Within r2SCAN, UCu₂As₂ (P3̄m1) is found to have a volume of 18.8 Å³ per atom.

Within r²SCAN+U, Sr2NiMoO6 (P21/c) is found to have a volume of 12.2 Å³ per atom. In the lab, Sr2NiMoO6 (I4/m) shows a volume of 12.16 Å³/atom (diffraction).

Within r2SCAN, PdCu₇Zn₄ (P1̄) is found to have a volume of 12.4 Å³ per atom.

BaCoGa₄ (Pmma) was studied in r2SCAN, where its volume equals 20.1 Å³ per atom.

Within r2SCAN, RbMgInF6 (Imma) is found to have a volume of 16.6 Å³ per atom.

Within r2SCAN, PuNiGa (P6̄2m) is found to have a volume of 17.6 Å³ per atom.

Ce2YRu2 (C2/c) was studied in r2SCAN, where its volume equals 22.6 Å³ per atom.

BiCu₂O₄ (Fddd) was studied in r2SCAN, where its volume equals 12.5 Å³ per atom.

Ca₂Au₇Ga₂ (C2/m) was studied in r2SCAN, where its volume equals 20.6 Å³ per atom.

Sn2VCl6 (P21/c) was studied in r²SCAN+U+rVV10, where its volume equals 26.1 Å³ per atom.

La₃BeScS₇ (P6₃) was studied in r2SCAN, where its volume equals 23.1 Å³ per atom.

Sc₅SnSi₂ (I4/mcm) was studied in r2SCAN, where its volume equals 20.9 Å³ per atom.

Within r²SCAN+rVV10, NH₄ScF₄ (Pnma) is found to have a volume of 10.4 Å³ per atom. Experimentally, it has a volume of 10.73 Å³/atom (93 K, diffraction).

Sr2CuAgSb2 (P-6m2) was studied in r²SCAN+rVV10, where its volume equals 27.0 Å³ per atom.

Within r2SCAN, CuZnAuF₆ (C2/c) is found to have a volume of 13.2 Å³ per atom.

Na₃HBrCl (P2₁/m) was studied in r²SCAN+rVV10, where its volume equals 24.1 Å³ per atom.